Calculated properties

PBEsol+D3 predicts that tetragonal ordered Mg0.5Cd0.5Te (P-4m2, no. 115) ((001) in-plane biaxial strain of +2.4%) has a volume per atom of 33 A^3/atom.

DFT (PBEsol) gives orthorhombic Al3B2As5 (Imm2, no. 44) ((100) in-plane biaxial strain of -3%) an energy relative to the unstrained structure of 23.75 meV/atom and an avg. in-plane stress (+ = tension) of -6.910 GPa.

HSE06 hybrid DFT predicts that monoclinic Al3Ir (P2/c, no. 13) (using the AgAl3 cell parameters) (remark: doubtful: differences from other cells or methods may come from unequal k-meshes, smearings or other settings) has a near-Fermi-level density of states (DOS, window half-width ≈ 0.2 eV) of 0.320 states/eV per atom.

r2SCAN meta-GGA gives cubic Cu2P (Fm-3m, no. 225) a volume per atom of 13 A^3/atom.

r2SCAN meta-GGA predicts that rhombohedral Al4Hf3B2 (R32, no. 155) has a volume per atom of 15 A^3/atom.

MACE-MPA-0 (machine-learned potential) predicts that rhombohedral ordered Mg0.5Cd0.25Zn0.25O (R-3m, no. 166) has a VRH shear modulus G of 68.03 GPa, a Young's modulus (Voigt–Reuss–Hill average) of 176.6 GPa, a C11 of 247.2 GPa, a C12 of 96.85 GPa, a C13 of 88.72 GPa and a C33 of 270.4 GPa.

DFT (PBEsol) gives D019 SnNi3 ((0001) in-plane biaxial strain of -0.8%) (remark: without LO-TO splitting) a highest phonon wavenumber at q = 0 (without LO–TO splitting) of 275 1/cm.

DFT (PBEsol) gives tetragonal InRuSc (I4mm, no. 107) a volume per atom of 18 A^3/atom.

HSE06 hybrid DFT gives orthorhombic VS (vanadium monosulfide) (Pnma, no. 62) ((001) in-plane biaxial strain of -0.5%) a volume per atom of 13 A^3/atom. Experimentally, unstrained VS (Pnma) has a volume of 14.11 Å³/atom (diffraction).

r2SCAN meta-GGA predicts that cubic WV4Ti (F-43m, no. 216) has a cell length a of 6.999 angstrom, a mass density of 8.436 g cm⁻³ and a mean nearest-neighbour (NN) spacing of 2.613 angstrom.

r2SCAN+rVV10 predicts that trigonal PbHfSe3Te (P3m1, no. 156) has a near-Fermi-level density of states (DOS, window half-width ≈ 0.2 eV) of 0.163 states/eV per atom.

HSE06 hybrid DFT predicts that tetragonal Nb2V (I4/mmm, no. 139) has a near-Fermi-level density of states (DOS, window half-width ≈ 0.2 eV) of 1.255 states/eV per atom, a mean carrier speed at the Fermi energy of 4.631 10⁵ m/s, a C11 of 267.0 GPa, a C12 of 135.8 GPa, a C13 of 149.0 GPa and a C33 of 247.4 GPa.